First-principles data

orthorhombic Al1 B6 Cr1 Gd1 in Imm2, No. 44; PBE; bulk modulus: 202 GPa
tetragonal Li1 Te2 Y1 in I4₁/amd, No. 141; r2SCAN; bulk modulus: 38 GPa
tetragonal Fe4 P2 Sc1 in P4₂/mnm, No. 136; r2SCAN; bulk modulus: 130 GPa
trigonal K1 Te6 Ti2 Y1 in P3̄1m, No. 162; r²SCAN+rVV10; bulk modulus: 19 GPa
trigonal Au3 Bi2 Ca1 Cs1 in P3̄m1, No. 164; r²SCAN+rVV10; bulk modulus: 17 GPa
trigonal Al2 Cs2 O7 Sb2 in P3̄m1, No. 164; r²SCAN+rVV10; bulk modulus: 51 GPa
TaB in Cmcm; PBE; bulk modulus: 287 GPa [experimental value: bulk modulus = 302 GPa (compression measurement)]
tetragonal F2 O1 Sb2 Sr2 Ti2 in I4/mmm, No. 139; r2SCAN; bulk modulus: 69 GPa